First-principles data

V-W-Mo compound V₆W₅Mo (Immm)
functional: DFT (r2SCAN)
mean imaginary part of the interband dielectric function from 800 to 2500 nm: 26

CeScGe (cerium scandium germanide) (I4/mmm)
functional: DFT (r2SCAN)
mass density: 5.67 g/cm^3

MnPtSe₄ (manganese platinum selenide) (P2/m)
functional: r2SCAN+rVV10
enthalpy of formation: -0.54 eV atom⁻¹

WSe₂ (tungsten selenide) (P6₃mc)
functional: r2SCAN shifted to the HSE06 gap + SOC
n_∞: 3.43
high-frequency dielectric constant: 11.8
n(589 nm): 4.06
Δn (long-wavelength limit): 0.703
589 nm birefringence: 1.233
threshold energy for direct absorption of 1 per micrometer: 1.70 eV
measured: WSe2 (P63/mmc): refractive index = 4.5; WSe2 (layered, uniaxial, P63/mmc): size of the birefringence = 1.34 (at 1550 nm, optically negative, spectroscopic ellipsometry)

Li2TlAgCl6 (R3)
functional: DFT (r2SCAN)
⟨q_Bader⟩(Li): 0.92 e
⟨q_Bader⟩(Tl): 1.38 e
⟨q_Bader⟩(Ag): 0.66 e
⟨q_Bader⟩(Cl): -0.65 e

Y-Ni-In compound YNi₂In₅ (Immm)
functional: DFT (r2SCAN)
resistivity × MFP, worst axis: 20.3 ×10⁻¹⁶ Ω m²

Y-Ag-Al compound Y₃AgAl₃ (C2/m)
functional: DFT (r2SCAN)
G-modulus: 40.5 GPa
Young's modulus E: 102 GPa
Poisson's ratio (μ): 0.26
mass density: 4.55 g/cm^3
B: 71.1 GPa
A^U: 0.19

Ca3In2Sb4 (Pnnm)
functional: r2SCAN+rVV10 shifted to the HSE06 gap
n_∞: 3.62
high-frequency dielectric constant: 13.1
n(589 nm): 4.48
Δn (long-wavelength limit): 0.240
589 nm birefringence: 0.395
threshold energy for direct absorption of 1 per micrometer: 0.62 eV

Cs2TaSI5 (I4mm)
functional: r2SCAN+rVV10
electron density-of-states effective mass: 1.7 m_0
effective density of states for electrons at room temperature: 5.8e+19 cm⁻³
energy difference between the first and second conduction bands: 0.89 eV
hole effective mass: 1.2 m_0
m*_DOS,h: 2.4 m_0
effective density of states at the valence band edge at room temperature: 9.5e+19 cm⁻³

FrAgF₆ (francium silver fluoride) (R-3m)
functional: DFT (r2SCAN)
formation energy relative to the convex hull: 0.0 meV atom⁻¹
mass density: 4.87 g/cm^3
formation energy E_f calculated with spin–orbit coupling (SOC): -1.515 eV atom⁻¹

CaCuP2 (Cmcm)
functional: DFT (r2SCAN)
λ at the reflectance dip: 460 nm
reflectance R(λ_dip): 37 %

RbHCl (P21/c)
functional: hybrid DFT (HSE06)
calculated minimum direct energy gap: 6.65 eV
calculated E_g^SOC: 6.59 eV